Computed values

crystal & symmetry & observed & theory & result \\
\hline
monoclinic Hg3Rb2Te2 & C2/m & - & r2SCAN+rVV10 & computed Eg 0.45 eV \\
IrBe2 & Cmcm & - & r²SCAN & total DOS at the Fermi energy calculated with SOC 0.19 per eV per atom; cohesive energy including spin-orbit coupling 5.26 eV atom⁻¹ \\
tetragonal Fe4VHf3 & P4/mmm & - & r²SCAN & dNN(V–Fe) 2.59 Å; dNN(Hf–Fe) 2.69 Å \\
monoclinic ThK2S3 & C2/m & - & r2SCAN+rVV10 & occupied S 3p band center relative to the valence band maximum -0.89 eV \\
cubic MnCdK2Cl6 & Fm-3m & - & r2SCAN+U+rVV10 & computed smallest direct gap 2.69 eV \\
monoclinic ReLiNa4O6 & C2/m & - & r²SCAN & dNN(Re–O) 1.86 Å; dNN(Li–O) 2.09 Å; dNN(Na–O) 2.26 Å \\
sillenite Bi12GeO20 & - & bulk modulus = 63 GPa (powder, synchrotron X-ray diffraction under pressure) & r²SCAN & band gap pressure coefficient -21.0 meV/GPa; computed band-gap deformation potential dE_g/d ln V 1.31 eV; computed volume deformation potential of the minimum direct band gap 0.74 eV; hydrostatic bulk modulus 62.6 GPa \\
triclinic NpPb2CsCl8 & P-1 & - & r2SCAN+rVV10 & mean atomic volume 32.1 Å^3/atom \\
monoclinic Ba2ReO6H & Cm & - & r²SCAN & dNN(O–H) 0.97 Å; dNN(Re–O) 1.77 Å; dNN(Ba–O) 2.67 Å \\
Fe3Ni & P4/mmm & - & r²SCAN & mean atoms-in-molecules (AIM) charge on Fe 0.14 e; mean atoms-in-molecules (AIM) charge on Ni -0.43 e \\
orthorhombic RaSbO2I & Cmcm & - & r2SCAN+rVV10 & mh* along a 1.9 m₀; hole effective mass along the c axis 2.0 m₀ \\
C8H4N4O2Pb & C2221 & - & r2SCAN+rVV10 & n(Pb 6s) per atom summed over filled states 1.9; occupied Pb 6s band center relative to the valence band maximum -5.00 eV; n(Pb 6p) per atom summed over filled states 1.0; occupied Pb 6p band center relative to the valence band maximum -2.97 eV; n(C 2p) per atom summed over filled states 2.7; occupied C 2p band center relative to the valence band maximum -4.64 eV \\
tetragonal RuThSi3 & I4mm & - & r²SCAN & interband contribution to ε2 at 0.5 eV 21; interband contribution to ε2 at 0.75 eV 25; interband contribution to ε2 at 1 eV 24; interband contribution to ε2 at 1.25 eV 22; interband contribution to ε2 at 1.5 eV 31; interband contribution to ε2 at 2 eV 23 \\
Ca3Pd7Si4 & C2/m & - & r²SCAN & lightness (L*) 79; redness (a*) -1; b* (CIELAB color) 4; CIELAB chroma C* 4 \\
trigonal Ni31Si12 & P321 & - & r²SCAN & volume-normalized absorption cross section of a small nanosphere in water (400–700 nm) 21 μm²/μm³; volume-normalized absorption cross section of a small nanosphere in water (700–1350 nm) 5.2 μm²/μm³ \\
rhombohedral ScGdO2 & R-3m & - & r²SCAN & convex hull distance ΔE_hull 101 meV per atom; cohesive energy Ec 6.52 eV atom⁻¹; mass density 5.59 g cm⁻³ \\
orthorhombic K3Al2As3O12 & Pna2_1 & - & r²SCAN & dNN(As–O) 1.64 Å; dNN(Al–O) 1.74 Å; dNN(K–O) 2.60 Å \\
orthorhombic GaAuNbTi & Pmmm & - & r²SCAN & lightness (L*) 75; redness (a*) 3; b* (CIELAB color) 1; CIELAB chroma C* 3 \\
VSnSb & Fddd & - & r²SCAN & Fermi-level density of states 0.55 per eV per atom \\
trigonal V2PdSrO8 & P-3m1 & - & r2SCAN shifted to the HSE06 gap & RI at 589 nm (polarization ⊥ c) 2.34; n (E ∥ c, λ = 589 nm) 2.25 \\
trigonal Pt2Ba5O9 & P321 & - & r²SCAN & electron eff. mass (ab plane) 7.3 m₀; electron mass parallel to the c-axis 4.7 m₀ \\
monoclinic VP4O12 & P2_1 & - & r2SCAN+U & opposite-spin valence band edge below the VBM 0.70 eV; spin splitting between the conduction band edges 0.79 eV \\
orthorhombic PdKCsS2 & Imm2 & - & r2SCAN+rVV10 & energy offset between the first and second valence bands 0.62 eV \\
ScNi2In & P63/mmc & - & r²SCAN & computed Eg 0.00 eV \\